crystal, symmetry, theory, result, experiment
YAlSn, "Cmcm, no. 63", r2SCAN meta-GGA, per-atom electron population of the occupied Y(4d) states 2.2; centroid of the occupied Y 4d PDOS (EF = 0) -2.19 eV; per-atom electron population of the occupied Al(3p) states 2.1; centroid of the occupied Al 3p PDOS (EF = 0) -3.55 eV; per-atom electron population of the occupied Sn(5s) states 1.3; centroid of the occupied Sn 5s PDOS (EF = 0) -7.75 eV, -
La2CrN3, "Immm, no. 71", r2SCAN meta-GGA, avg. Bader charge (La) 1.82 e; avg. Bader charge (Cr) 1.25 e; avg. Bader charge (N) -1.63 e, -
Ta2FeB2, "P4/mbm, no. 127", r2SCAN meta-GGA, net magnetization 0.0 μB per atom, -
Sr2ScO3F, "P4/nmm, no. 129", r2SCAN meta-GGA, electronic band gap at the r2SCAN level without SOC 4.29 eV, "Sr2ScO3F (K2MgF4-type layered perovskite, I4/mmm): band gap 5.38 eV (powder, diffuse reflectance spectroscopy)"
C2H14F2Fe2N2O10S2, P-1, r²SCAN+U+rVV10, enthalpy of formation -1.1 eV/atom, -
V2Se9, C2/c, r²SCAN+rVV10, electron effective mass 1.60 m₀, -
C8H18BrNO2SZn, P-1, r²SCAN+rVV10, mean N Bader volume 11.2 Å³; mean H Bader volume 7.0 Å³; mean Zn Bader volume 12.5 Å³; mean C Bader volume 9.6 Å³; mean O Bader volume 15.4 Å³; mean S Bader volume 16.1 Å³, -
YMgInTe3, "Cmcm, no. 63", r²SCAN+rVV10, main component Vzz of the EFG tensor at Y 3.46 ×10²¹ V/m²; asymmetry parameter of the electric field gradient at Y 0.03; main component Vzz of the EFG tensor at Mg -0.85 ×10²¹ V/m²; asymmetry parameter of the electric field gradient at Mg 0.30; absolute value of eQV_zz/h at the magnesium nucleus 4.07 MHz; highest pure quadrupole resonance frequency of magnesium 1.20 MHz, -
CuSeO4·5H2O, "P-1, no. 2", r²SCAN+U+rVV10, per-atom electron population of the occupied O(2p) states 5.0; O 2p-band center vs. VBM (occupied states) -3.32 eV, -
Cr2Ti3Sb(PO4)6, "P1, no. 1", r²SCAN+U shifted to the HSE06 gap, theoretical absorption threshold measured from the band-gap energy 0.00 eV; direct-transition absorption onset at α = 10 × 10⁴ cm⁻¹ 4.61 eV; direct-transition absorption coefficient α(589 nm) 0.00 per μm; ideal solar cell efficiency for a 0.5 μm thick absorber with direct absorption only 14.9 %, -
NaSrI3, "P-6, no. 174", HSE06 hybrid DFT, theoretical energy gap 4.5 eV, -
TiTaFe2Ir2Al2, "P-4m2, no. 115", r2SCAN meta-GGA, avg. Bader charge (Ti) 1.48 e; avg. Bader charge (Ta) 1.37 e; avg. Bader charge (Fe) -0.55 e; avg. Bader charge (Ir) -2.83 e; avg. Bader charge (Al) 1.96 e, -